Simulation summary

We ran r2SCAN+rVV10 on Ge3SiC4 in P-6m2 (-1% uniaxial strain along [11-20]) and found that its calculated E_g^dir is 1.732 eV.
In the lab, unstrained Cu2ZnSiTe4 (tetragonal, I-42m) shows a band gap of 1.47 eV. When stannite Cu2ZnSiTe4 in I-42m (-3% uniaxial strain along [110]) is calculated with DFT-r2SCAN, the calculated E_g^dir is 0.516 eV.
When C2H5NO2 in P21 (at 4 GPa) is calculated with HSE06+D3, the calculated E_g^dir is 7.077 eV and the ΔH relative to P31 is -1.32 meV/atom.
We ran DFT-PBEsol on Ga2Al2NAs3 in P-4m2 (+2.25% biaxial strain in the (001) plane) and found that its calculated E_g^dir is 0.540 eV.
When RbYIn2I6 in R3 is calculated with GW (G0W0 from r2SCAN), the calculated E_g^dir is 4.402 eV.
We ran DFT-HSE06 on a nanosheet of GaB3N2P2 (+2% uniaxial strain in its plane, at right angles to a shortest lattice vector) and found that its calculated E_g^dir is 3.083 eV, its strain energy E_s is 5.047 meV/atom and its σ_2D (uniaxial, tensile positive) is 3.949 N/m.
We ran DFT-r2SCAN on Ga3Al2P4Sb in Imm2 (+1.5% biaxial strain in the (001) plane) and found that its calculated E_g^dir is 1.049 eV.
When CuBC4N4 in P-43m is calculated with DFT-PBEsol, the calculated E_g^dir is 3.436 eV.
When RbK2Tl3I6 in C2/m is calculated with DD-r2SCANH, the calculated E_g^dir is 4.803 eV.
We ran sX-LDA on inverse perovskite Sr3GeO in Pnma (+1.5% biaxial strain in the (001) plane, other dimensions held) and found that its calculated E_g^dir is 0.489 eV.
We ran GW (G0W0 from HSE06) on Sn2HfF8 in C2/m (+0.75% biaxial strain in the (001) plane) and found that its calculated E_g^dir is 7.018 eV.
We ran DD-RSH-CAM on Cs2LiInCl6 in Fm-3m and found that its calculated E_g^dir is 5.964 eV.
In experiments on unstrained YN (Fm-3m), the smallest direct gap is 1.45 eV (powder, optical absorption edge). We ran DFT-r2SCAN on rock-salt YN in Fm-3m (-1.5% biaxial strain in the (111) plane) and found that its calculated E_g^dir is 0.877 eV.
Experiment gives BiNbO4 (P-1) an optical gap of 3.36 eV (at an unstated temperature, by diffuse reflectance, on a polycrystal). We ran DFT-HSE06 on BiNbO4 in C2/c (+1.5% biaxial strain in the (010) plane, other dimensions held) and found that its calculated E_g^dir is 3.994 eV, its strain energy E_s is 6.217 meV/atom and its average of the two in-plane principal stresses (tension taken as positive) is 5.249 GPa.
We ran DFT-HSE06 on Sr2CaBi2 in Cmc21 (+1% biaxial strain in the (001) plane) and found that its calculated E_g^dir is 0.593 eV.
In the lab, unstrained Ta2O5 (Amm2) shows a band gap of 4.0 eV (powder, diffuse reflectance). We ran DFT-HSE06 on Ta2O5 in C2/m (-2.25% biaxial strain in the (010) plane, other dimensions held) and found that its calculated E_g^dir is 4.961 eV and its hole effective mass (harmonic mean over directions) is 1.219 mₑ.